* CsK$_{2}$I$_{3}$ (P-3m1): PET-OMat-S (machine-learned potential) compression modulus 10 GPa
* Zn$_{2}$Cd$_{3}$SSe$_{4}$ (Imm2), +0.75% biaxial strain parallel to (001): r2SCAN E(ε) − E(0) 0.503 meV atom⁻¹, mean biaxial stress (tension positive) 0.415 GPa
* MgCdHg$_{2}$Se$_{4}$ (I-42m), -0.8% uniaxial strain parallel to [100]: r2SCAN average volume per atom 28.5 A^3/atom
* Ca$_{2}$IrCdC (P4/mmm): vdW-DF-cx density of states within about 0.2 eV of the Fermi energy 0.428 states/eV per atom
* LaYGeMoO$_{8}$ (I-4): HSE06 ω$_{max}$(Γ) of the simulation cell 923.7 cm⁻¹
* Co$_{3}$Si (Pm-3m): SevenNet-l3i5 (machine-learned potential) min. optical phonon freq. at Γ (imag. as negative) 160.7 cm⁻¹
* W$_{4}$Si$_{3}$Ge$_{5}$ (Imm2), at p = 10 GPa: HISS+SOC density of states within about 0.4 eV of the Fermi energy 0.084 states/eV per atom
* NbWTiC3 (P3m1): r2SCAN (remark: without LO-TO splitting) top zone-centre optical mode 711 cm⁻¹
* beta-Y$_{2}$Si$_{2}$O$_{7}$ (C2/m): r2SCAN Debye temperature from elastic constants 559.7 K
* Sn5ZnS3Se3 (R3), on the lattice of Cd5ZnS3Se3: PBEsol min. optical phonon freq. at Γ (imag. as negative) -67.12 cm⁻¹
* Rb$_{4}$Se$_{3}$S (P3m1): LDA average volume per atom 33.0 A^3/atom
* TaWGeSi3 (P4mm), +1.6% biaxial strain in the (100) plane: rev-vdW-DF2 density of states within about 0.2 eV of the Fermi energy 0.241 states/eV per atom
* K2PbBr4 (C2/m): r2SCAN (remark: without LO-TO splitting) top zone-centre optical mode 138 cm⁻¹
* Co4N (Pm-3m), +2% uniaxial strain along [111]: rSCAN density of states within about 0.2 eV of the Fermi energy 0.879 states/eV per atom, spin polarisation of the electronic states near the Fermi level -77.28 %, maximum local spin moment 2.080 Bohr magnetons [measured: Co4N (Pm-3m): ordered moment 1.75 μB (film, for Co, 17 K, polarised neutron reflectivity at 0.5 T)]
* Cs$_{3}$Li$_{2}$Br$_{5}$ (Imm2): PET-OMAD-S (machine-learned potential) average volume per atom 32.5 A^3/atom
* Pb$_{2}$CaSnTe$_{4}$ (P2/m): HSE06 computed E$_{g}$ 0.79 eV
* RbHS (Cmcm), keeping the KHS lattice: HSE06 computed lowest direct band-gap energy E$_{dir}$ 4.452 eV
* rhombohedral BaTiO$_{3}$, at p = 8 GPa: GW (G₀W₀@PBE) computed lowest direct band-gap energy E$_{dir}$ 3.377 eV [measured: BaTiO3 (tetragonal, P4mm) at ambient pressure: smallest direct gap 3.05 eV (single crystal, 298 K, from k^2 extrapolation, optical absorption edge)]
* PtSn3S8 (R-3m): PET-MAD-S 1.6 (machine-learned potential) compression modulus 47 GPa
* half-Heusler TiIrAs (F-43m): MACE-MPA-0 (machine-learned potential) E$_{f}$ -0.73 eV/atom
* CaVNiSb$_{2}$ (F222): r2SCAN average volume per atom 22.0 A^3/atom
* TlAlPAs (Cc): HSE06 CBM effective mass 0.08 m₀
* Be$_{2}$ZnCd$_{3}$Te$_{6}$ (P1): HSE06 computed E$_{g}$ 2.33 eV
* Ga2Al2N3Sb (P3m1), at 5 GPa: PBEsol average volume per atom 13.8 A^3/atom